First-principles data

At the PBEsol level, intermetallic Rh2MgIn (space group P4/mmm) shows a volume per atom of 15.4 Å³ per atom.
According to PBEsol, intermetallic NiAu2Cu (space group Pmmm) (remark: doubtful: it relaxed to a cell whose proportions differ from the given one's by over 8%) has a volume per atom of 13.9 Å³ per atom.
At the r²SCAN+D3(BJ)+SOC level, Cd2STe (space group Pmn2_1) (at 0.5 GPa) shows a volume per atom of 29.1 Å³ per atom.
At the SCAN+rVV10 level, intermetallic NbNiPd (space group I4mm) shows a volume per atom of 14.2 Å³ per atom.
At the r²SCAN+rVV10 level, Mg2SiGeP4 (space group I-4) shows a volume per atom of 21.3 Å³ per atom.
According to HSE06, intermetallic Pd2Cu2Sn (space group I4mm) has a volume per atom of 15.1 Å³ per atom.
According to PBEsol, MgB2GeN4 (space group I-42m) (at 8 GPa) has a volume per atom of 8.2 Å³ per atom.
According to PET-MAD-S 1.6+D3(BJ) (machine-learned potential), Ga2ZnGeO6 (space group P-3m1) has a volume per atom of 11.1 Å³ per atom.
At the r2SCAN level, WC-type zirconium monotelluride shows a volume per atom of 24.3 Å³ per atom. Experiment gives it a volume of 23.63 Å³/atom (diffraction).
At the PET-OMat-S (machine-learned potential) level, the barium strontium telluride BaSrTe2 (space group P4/mmm) (-2% uniaxial strain along [001]) shows a volume per atom of 40.8 Å³ per atom.
According to PBEsol, magnesium metastannate (MgSnO3) (space group R32) has a volume per atom of 11.3 Å³ per atom.
According to HISS, gold (Au) (space group Fm-3m) (-3% uniaxial strain along [001]) has a volume per atom of 17.5 Å³ per atom. In experiments on unstrained Au (Fm-3m), the volume is 16.96 Å³/atom (diffraction).